Calculated properties

With HSE06@PBE, we obtain for PbCdSSe [R3m] a calculated VBM–CBM gap of 1.43 eV.
With r²SCAN, we obtain for SiGe7 [Cm] (at 1 GPa) a longest Ge bond length in the first coordination shell of 2.459 Å and a dilatation ΔV/V of -1.278 %.
With PET-OMat-S (machine-learned potential), we obtain for C54 TiSi2 [Fddd] (+2% biaxial strain in the (001) plane) an average volume per atom of 14.6 Å3/atom. Experimentally, unstrained TiSi2 (Fddd) has a volume of 14.14 Å³/atom (diffraction).
Calculations on ordered GaP0.5As0.5 [P-4m2, no. 115] (biaxial ε∥ = +0.5%, (100) plane) with r²SCAN yield a wavenumber of the lowest-lying optical phonon at the Brillouin zone centre (negative if imaginary) of 75.48 1/cm, an average high-frequency dielectric constant of 10.42 and an orientationally averaged refractive index in the long-wavelength limit of 3.228.